Calculated properties

| compound | space group | system | functional | theoretical band gap [eV] | experiment |
|---|---|---|---|---|---|
| trigonal MgCdSSe | P3m1 | 8 GPa | TPSSh | 2.49 | - |
| chalcopyrite copper thiogallate | - | -2% axial strain in the [110] direction | GLLB-SC | 2.24 | unstrained CuGaS2 (chalcopyrite, I-42d): band gap 2.5 eV |
| tetragonal sodium indium gallium sulfide (Na2InGaS4) | I-4 | - | HLE17 | 3.05 | - |
| monoclinic In-Pt compound In3Pt2 | C2/m | - | DFT-LDA | 0.00 | - |
| orthorhombic germanium(II) sulfide | Pnma | +0.8% axial strain in the [001] direction | r2SCANh | 1.85 | unstrained GeS (Pnma): band gap 1.65 eV |
| rhombohedral barium monotelluride | R3m | - | hybrid DFT (HSE06) | 2.39 | - |
| cubic Mo-Ir compound Mo7Ir | Pm-3 | lattice fixed to that of Ta7Ir | hybrid DFT (HSE06) | 0.00 | - |
| Ba4N2HI | R-3m | +2.25% uniaxial strain along [0001], other dimensions held | hybrid DFT (HSE06) | 2.08 | - |
| tetragonal Nb-V-Au compound NbVAu2 | P4/mmm | biaxial ε_∥ = -1.5%, (110) plane | rSCAN | 0.00 | - |
| rhombohedral vanadium(IV) sulfide | R-3m | biaxial ε_∥ = +1.6%, (0001) plane | rVV10 | 0.00 | - |
| zinc-blende SiGe | F-43m | +1.2% shear strain between [001] and [110] | r2SCANh | 1.15 | Si0.5Ge0.5 (alloy, amorphous): optical gap 1.45 eV (film, hydrogenated a-Si,Ge:H, about 50 at.% Ge, glow discharge, Tauc plot) |
| ZrCu4Al | F-43m | - | HSEsol | 0.00 | - |
| triclinic InHSe | P-1 | - | RS-DDH | 2.67 | - |
| triclinic In2GaAlSb3As | P1 | +2% biaxial strain parallel to (001), zero out-of-plane strain | hybrid DFT (HSE06) | 0.50 | - |
| rhombohedral CaZnC2N4 | R-3m | (2+2) SL | hybrid DFT (HSE06) | 4.04 | - |
| Mg2Zn3O5 | I4/mmm | - | hybrid DFT (HSE06) | 3.48 | Zn0.6Mg0.4O (alloy, wurtzite, P63mc): optical gap 4.35 eV (film, 298 K, direct-gap plot, excitonic edge, barrier layer, optical transmittance) |
| cubic lead aluminum niobium oxide (Pb2AlNbO6) | Fm-3m | - | hybrid DFT (HSE06) | 3.68 | - |
| hexagonal LiIBr2 | P63/mmc | - | hybrid DFT (HSE06) | 1.93 | - |
| wolframite-type gallium orthotantalate | - | biaxial ε_∥ = -1.2%, (001) plane | TASK | 4.79 | unstrained GaTaO4 (P2/c): band gap 4.61 eV (powder, diffuse reflectance) |
| trigonal Nb-W-Mo compound Nb4W2Mo3 | P-3m1 | - | DFT (PBEsol) | 0.00 | - |
| monoclinic magnesium cadmium mercury selenide (MgCdHgSe3) | Cm | - | DFT (r2SCAN) | 1.05 | - |
| rhombohedral hafnium cobalt nickel silicide (HfCoNiSi3) | R3m | 6 GPa | DFT (PBEsol) | 0.00 | - |
| tetragonal iridium indium oxide (IrInO4) | I41md | - | rev-vdW-DF2 | 0.00 | - |
| cubic ordered Cs0.75K0.25Au | Pm-3m | - | DFT-LDA | 0.87 | - |